At the GGA-PBEsol level, Al4P2AsSb [Pmm2] (remark: without LO-TO splitting) shows an ω$_{max}$(Γ) of 399 cm⁻¹.
According to SCAN, monoclinic Ga$_4$Al$_4$N$_7$Sb [Cm, #8] has a density of states within about 0.4 eV of the Fermi energy of 0.079 states/eV per atom.
At the GGA-PBEsol level, a free-standing 2D crystal of GaSbSeTe$_2$ (remark: doubtful) shows an electron affinity χ of 4.6 eV.
According to GGA-PBEsol, alpha-Ti (remark: doubtful) has a Fermi velocity averaged over the Fermi surface of 2.547 10⁵ m/s.
According to LDA, trigonal Te (under 4.5 GPa) (remark: without LO-TO splitting) has an ω$_{max}$(Γ) of 129 cm⁻¹. Experimentally, Te (P3221) at ambient pressure has a highest zone-centre phonon of 142 cm⁻¹ (Raman).
At the r²SCAN level, hexagonal MnBi [P6$_3$/mmc, #194] (+1.2% biaxial strain parallel to (0001)) shows a density of states within about 0.2 eV of the Fermi energy of 0.380 states/eV per atom, a Fermi velocity averaged over the Fermi surface of 5.919 10⁵ m/s, a spin polarisation of the electronic states near the Fermi level of -0.88 % and a largest single-site spin moment (m$_{max}$) of 3.794 μB. When unstrained MnBi (P63/mmc) is measured, the ordered moment is 3.5 μB (single crystal, for Mn, 300 K, single-crystal neutron diffraction).
At the PET-OMAD-S (machine-learned potential) level, monoclinic Ge$_5$HfN$_8$ [Pm, #6] shows a lowest zone-center optical phonon frequency (negative if imaginary) of 67.83 cm⁻¹.
According to revPBE, AgMgAuSn [F-43m] has an average volume per atom of 21 Å³/atom.